## rock-salt titanium carbide [Fm-3m], in the unit cell of TiN
PET-MAD-S 1.6 (machine-learned potential) results
VRH shear modulus G: 204.2 GPa
polycrystalline Young's modulus (Hill): 504.1 GPa
c<sub>11</sub>: 659.6 GPa
c<sub>12</sub>: 145.0 GPa
c<sub>44</sub>: 174.8 GPa
ν<sub>VRH</sub>: 0.235
experiment: unstrained TiC (Fm-3m): shear modulus 178 GPa (ceramic, 96% dense, pulse-echo ultrasonic), C12 113 GPa, Poisson's ratio 0.19 (ceramic, 298 K, hot-pressed, pulse echo overlap); unstrained TiC (NaCl structure, Fm-3m): C11 500 GPa, C44 175 GPa; unstrained TiC (fcc, Fm-3m): Young's modulus 451 GPa